Calculated properties

* HgCu$_{2}$SiS$_{2}$Se$_{2}$ (C2): HSE06 hybrid DFT calculated largest eigenvalue gap in the neighborhood of the Fermi level 1.221 eV, calculated occupied-unoccupied gap 1.221 eV
* MgScTaO5 (Amm2), N substituting for O (site 2 of 6), 1 in 30: HSE06 hybrid DFT calculated largest eigenvalue gap in the neighborhood of the Fermi level 2.789 eV, calculated occupied-unoccupied gap 2.201 eV, total spin magnetic moment of the cell 1 μB, max. atomic spin moment m$_{s}$ 0.656 μB
* ordered Mg$_{0.25}$Zn$_{0.75}$Se$_{0.25}$Te$_{0.75}$ (R3m): HSE06 hybrid DFT calculated largest eigenvalue gap in the neighborhood of the Fermi level 2.297 eV, calculated occupied-unoccupied gap 2.297 eV
* Hg$_{2}$PCl$_{2}$ (C2/m): HSE06 hybrid DFT calculated largest eigenvalue gap in the neighborhood of the Fermi level 2.530 eV, calculated occupied-unoccupied gap 2.530 eV
* PdBaI$_{4}$O$_{12}$ (P1), $\mathrm{Sn_{I}}$ defect (site 3 of 4), x_Sn = 25%: r2SCAN meta-GGA calculated largest eigenvalue gap in the neighborhood of the Fermi level 1.423 eV, calculated occupied-unoccupied gap 0.519 eV [experimental value: undoped PdBaI4O12 (P1): band gap 1.97 eV (UV-vis diffuse reflectance)]
* ordered Mg$_{0.5}$Cd$_{0.25}$Zn$_{0.25}$O (P3m1): r2SCAN+D3(BJ)-ATM calculated largest eigenvalue gap in the neighborhood of the Fermi level 1.251 eV, calculated occupied-unoccupied gap 1.251 eV
* ZnTe (zinc telluride) (P6$_{4}$22), $\mathrm{Be_{Zn}}$ defect, 1/12 substitution: r2SCAN+rVV10 calculated largest eigenvalue gap in the neighborhood of the Fermi level 1.117 eV, calculated occupied-unoccupied gap 1.117 eV [experimental value: undoped ZnTe (cubic, F-43m): band gap 2.26 eV (300 K)]
* HgBeS$_{2}$ (P$\bar{4}$m2), $\mathrm{B_{Be}}$ defect, 1/8 substitution: HSE06 hybrid DFT calculated largest eigenvalue gap in the neighborhood of the Fermi level 1.821 eV, calculated occupied-unoccupied gap 0.000 eV
* La$_{2}$W$_{3}$O$_{12}$ (lanthanum(III) tungstate) (C2/c), $\mathrm{Cr_{W}}$ defect (4-fold site), 1/6 substitution: HSEsol calculated largest eigenvalue gap in the neighborhood of the Fermi level 4.312 eV, calculated occupied-unoccupied gap 4.312 eV
* PtHf$_{2}$S$_{5}$Se (P3m1): HSE06+D3(BJ) calculated largest eigenvalue gap in the neighborhood of the Fermi level 1.230 eV, calculated occupied-unoccupied gap 1.230 eV
* BiSnRb (P6$_{3}$mc), $\mathrm{Ba_{Rb}}$ defect, 1/8 substitution: HSE06 hybrid DFT calculated largest eigenvalue gap in the neighborhood of the Fermi level 0.200 eV, calculated occupied-unoccupied gap 0.000 eV
* ordered Cd$_{0.4}$Zn$_{0.6}$O (R$\bar{3}$m): revPBE0 calculated largest eigenvalue gap in the neighborhood of the Fermi level 2.378 eV, calculated occupied-unoccupied gap 2.378 eV [experimental value: Cd0.4Zn0.6O (alloy, wurtzite, P63mc): optical gap 2.95 eV (direct, electrodeposited polycrystalline film, optical transmission)]
* GaIn$_{2}$P$_{3}$ (P$\bar{4}$m2), $\mathrm{V_{P}}^{0}$ defect (site 4 of 4), calculated in a cell of 24 atoms: HSE06 hybrid DFT calculated largest eigenvalue gap in the neighborhood of the Fermi level 0.934 eV, calculated occupied-unoccupied gap 0.000 eV
* ThBaP$_{2}$O$_{8}$ (C2/c): PBE0-1/3 calculated largest eigenvalue gap in the neighborhood of the Fermi level 9.228 eV, calculated occupied-unoccupied gap 9.228 eV
* Rb2ThCl2I4 (C2/m), neutral Cl vacancy, 36-atom cell: DFT (PBEsol) calculated largest eigenvalue gap in the neighborhood of the Fermi level 3.084 eV, calculated occupied-unoccupied gap 0.052 eV
* rhombohedral Sb2Te3 (R-3m), Y substituting for Sb, 1 in 14: HSE06+D3 calculated largest eigenvalue gap in the neighborhood of the Fermi level 0.881 eV, calculated occupied-unoccupied gap 0.881 eV [experimental value: undoped Sb2Te3 (tetradymite, R-3m): band gap 0.3 eV (298 K)]
* Cd4GeSiO8 (P2/m), neutral O vacancy (next to 1 Si), 28-atom cell: HSE06 hybrid DFT calculated largest eigenvalue gap in the neighborhood of the Fermi level 1.126 eV, calculated occupied-unoccupied gap 0.632 eV
* Li3SbS4 (I-42m): evGW0@r2SCAN calculated largest eigenvalue gap in the neighborhood of the Fermi level 4.389 eV, calculated occupied-unoccupied gap 4.389 eV
* rhombohedral AlBiO$_{3}$, $\mathrm{Cu_{Bi}}$ defect, 1/8 substitution: HISS calculated largest eigenvalue gap in the neighborhood of the Fermi level 2.337 eV, calculated occupied-unoccupied gap 1.623 eV, total spin magnetic moment of the cell 2 μB, max. atomic spin moment m$_{s}$ 0.886 μB
* wurtzstannite copper cadmium germanium sulfide, $\mathrm{Br_{S}}$ defect (site 2 of 3), 1/16 substitution: HSE06 hybrid DFT calculated largest eigenvalue gap in the neighborhood of the Fermi level 0.691 eV, calculated occupied-unoccupied gap 0.691 eV, total spin magnetic moment of the cell 1 μB, max. atomic spin moment m$_{s}$ 0.223 μB [experimental value: undoped Cu2CdGeS4 (orthorhombic, Pmn21): band gap 2.05 eV]
* Cs3RbHg2Sn2 (Pm), K substituting for Rb, 1 in 4: r2SCAN meta-GGA calculated largest eigenvalue gap in the neighborhood of the Fermi level 0.525 eV, calculated occupied-unoccupied gap 0.525 eV
* MnAg$_{2}$F$_{6}$ (C2/m), $\mathrm{O_{F}}$ defect (site 2 of 2), x_O = 16.7%: DFT (PBEsol) calculated largest eigenvalue gap in the neighborhood of the Fermi level 0.516 eV, calculated occupied-unoccupied gap 0.000 eV
* ordered Ga$_{0.75}$Al$_{0.25}$P$_{0.5}$Sb$_{0.5}$ (Pm), $\mathrm{P_{Sb}}^{0}$ defect (next to 4 Ga), calculated in a cell of 32 atoms: GW (G0W0@r2SCAN) calculated largest eigenvalue gap in the neighborhood of the Fermi level 0.660 eV, calculated occupied-unoccupied gap 0.660 eV
* Ta$_{2}$BaAs$_{2}$O$_{11}$ (R$\bar{3}$m), $\mathrm{Nb_{Ta}}$ defect, x_Nb = 25%: HSE06 hybrid DFT calculated largest eigenvalue gap in the neighborhood of the Fermi level 4.011 eV, calculated occupied-unoccupied gap 4.011 eV